formula; space group; functional; formation enthalpy [eV per atom]; expt.
B-Nb2O5; C2/c; r2SCAN; -2.89; Nb2O5 (phase not stated): formation enthalpy = -1903.3 kJ/mol
PbI2; No. 225; r2SCAN+rVV10; -0.62; PbI2 (P-3m1): formation enthalpy = -175.48 kJ/mol, or -0.60624 eV/atom (298 K)
CaScGe; P4/nmm; r2SCAN+rVV10; -0.75; -
CuSe2; No. 58; r2SCAN; -0.13; formation enthalpy = -43.1 kJ/mol (at 298 K, by calorimetry)
MgRh3; No. 44; r2SCAN; -0.27; -
ZrICl; No. 6; r2SCAN+rVV10; -1.49; -
NaLiO; No. 64; r2SCAN+U; -1.61; -
CaPdCd; No. 62; r2SCAN; -0.63; -